ZrSn$_{4}$S$_{7}$Se$_{3}$ [P3m1, No. 156] by HSE06 -> calculated E$_{g}$ (direct) 1.900 eV
Sr$_{10}$N$_{4}$SeS$_{3}$ [P1, No. 1] by TM (remark: doubtful: it includes the strain energy of another functional's geometry) -> E$_{form}$ -1.3 eV atom⁻¹
RbAgC$_{2}$ [P4/mmm, No. 123] by HSE06 -> unit-cell edge length a 4.556 angstrom, unit cell dimension c 5.316 angstrom, crystal density 3.272 g/cc, average nearest-neighbour interatomic distance 1.949 angstrom
Ag$_{2}$CdSnS$_{4}$ [Ama2, No. 40] by HSE06 -> calculated E$_{g}$ (direct) 1.107 eV
MnFe$_{6}$Al$_{5}$ [Cmmm, No. 65], (001) biaxial strain, ε = -2% by MACE-MPA-0 (machine-learned potential) -> E$_{strained}$ − E$_{unstrained}$ 4.517 meV atom⁻¹, average in-plane stress (tensile positive) -2.838 GPa
CaCrO3 [Pm-3m] by r2SCAN (remark: not the ground state) -> crystal density 4.407 g/cc, average nearest-neighbour interatomic distance 2.031 angstrom, unit-cell edge length a 3.751 angstrom, average nearest-neighbor distance at the 6-coordinate Cr site 1.876 angstrom
Ti2RuSi2 [P4/mbm], -0.8% uniaxial strain along [100] by r2SCAN -> unit cell dimension c 3.847 angstrom, crystal density 5.794 g/cc, average nearest-neighbour interatomic distance 2.450 angstrom, shortest bond length from Ti to its first coordination sphere 2.560 angstrom, distance from Ti to its farthest first-shell neighbor 3.232 angstrom, mean lateral strain ε$_{lat}$ 0.289 %
Sc$_{5}$Sb$_{4}$S [I4/m, No. 87] by PET-OMat-S (machine-learned potential) -> mean atomic volume 24 Å³ per atom
D022 vanadium trialuminide [I4/mmm, No. 139] by r2SCAN -> density of states within about 0.2 eV of the Fermi energy 0.209 states/eV per atom, Fermi velocity averaged over the Fermi surface 2.055 10⁵ m/s, G$_{H}$ 111.6 GPa, isotropic Young's modulus in the Voigt–Reuss–Hill (VRH) scheme 261.7 GPa, elastic constant C$_{11}$ 247.4 GPa, elastic constant C$_{12}$ 102.0 GPa
Hg$_{2}$Mg$_{5}$S$_{4}$Se$_{3}$ [R3m, No. 160] by HSE06 -> calculated E$_{g}$ (direct) 1.238 eV
Ge2Bi2S2Te3 [R3m], +1.6% biaxial strain in the (0001) plane by r2SCAN+rVV10 -> (0001) out-of-plane strain -1.784 %
TaMo6 [R-3m] by PET-MAD-S 1.6 (machine-learned potential) -> bulk modulus 175 GPa
BaMgAg$_{2}$As$_{2}$O$_{8}$ [P$\bar{3}$, No. 147], with the lattice vectors of BaMgAg$_{2}$V$_{2}$O$_{8}$ by LAK -> CBM effective mass 0.36 m₀
C$_{12}$F$_{8}$N$_{4}$S$_{2}$ [C2/m, No. 12], under 1.5 GPa pressure by rVV10 (remark: doubtful: the gap is so narrow that the bands may be inverted) -> harmonic average of the effective mass of holes over crystal directions 1.359 m₀
C4H8I4Sn [P-421c] by r2SCAN+D3(BJ) (remark: without LO-TO splitting) -> highest Γ-point phonon frequency 3169 1/cm
CsMg$_{3}$ZnPAs$_{2}$ [Pmm2, No. 25] by HSE06 -> absorption edge at α = 10 μm⁻¹ 2.922 eV, reflectivity at 589 nm 25.52 %, 589 nm refractive index 3.037, k at 589 nm 0.116, 193 nm refractive index 1.304, k at 193 nm 2.214
alpha-diplatinum silicide, (100) biaxial strain, ε = +1.2% by HSE06 -> mean atomic volume 15 Å³ per atom; vs experiment: unstrained Pt2Si (I4/mmm): volume 15.49 Å³/atom (diffraction)
LaCr$_{2}$SiGeC [P4mm, No. 99] by PBEsol+DMFT -> largest paramagnetic-state d-shell local moment at long times 1.008 Bohr magnetons, instantaneous d-shell moment (maximum over sites) 2.167 Bohr magnetons, quasiparticle mass enhancement factor m*/m$_{b}$ 2.041
MgHg2Te3 [Cc] by PBEsol -> Debye temperature from elastic constants 145.2 K
Mn2Cu9Sb [P4/mmm], at 3 GPa by PET-OMat-S (machine-learned potential) -> mean atomic volume 13 Å³ per atom
CoIr2Si4 [C2/m], on the lattice of CoIr2Ge4 by PBEsol -> magnetic moment 0.1 Bohr magnetons per atom
V$_{5}$Ru$_{4}$Co [P4/mmm, No. 123], (001) biaxial strain, ε = -1.5% by PBEsol+DMFT -> largest paramagnetic-state d-shell local moment at long times 0.958 Bohr magnetons, instantaneous d-shell moment (maximum over sites) 1.928 Bohr magnetons
Sn$_{3}$Hg$_{3}$Se$_{5}$Te [P3m1, No. 156] by PBEsol -> E$_{form}$ -0.3 eV atom⁻¹
Mg$_{2}$Ga$_{2}$S$_{2}$Se$_{3}$ [P$\bar{3}$m1, No. 164] by rev-vdW-DF2 (remark: without LO-TO splitting) -> highest Γ-point phonon frequency 428 1/cm
ordered Mg$_{0.5}$Zn$_{0.5}$O [I$\bar{4}$2d, No. 122], (001) biaxial strain, ε = -0.75% by rigid-ion Morse (force field) -> mean atomic volume 12 Å³ per atom
Rb$_{2}$AgBr$_{7}$ [I4/mmm, No. 139] by PET-OMat-S (machine-learned potential) -> E$_{form}$ -0.9 eV atom⁻¹
YScCu2O4 [P-3m1] by r2SCAN -> E$_{form}$ -2.6 eV atom⁻¹
Zn2MoO4 [C2/c], +1.2% uniaxial strain along [010] by r2SCAN -> distance from Mo to its farthest first-shell neighbor 1.881 angstrom, mean lateral strain ε$_{lat}$ -0.215 %
NaWF$_{6}$ [Fm$\bar{3}$m, No. 225] by PET-OMat-S (machine-learned potential) -> mean atomic volume 19 Å³ per atom
In$_{3}$Ga$_{5}$Sb$_{5}$As$_{3}$ [Pmm2, No. 25], (100) biaxial strain, ε = +1.5% by r2SCAN -> calculated VBM–CBM gap 0.0 eV
Mg$_{2}$PbZnSe$_{4}$ [Pm, No. 6] by PET-OMAD-S (machine-learned potential) -> E$_{form}$ -0.8 eV atom⁻¹
NiAuCuIn [P4$_{2}$/mmc, No. 131] by RPA@r2SCAN -> energy relative to the ordered F$\bar{4}$3m structure 2.687 meV atom⁻¹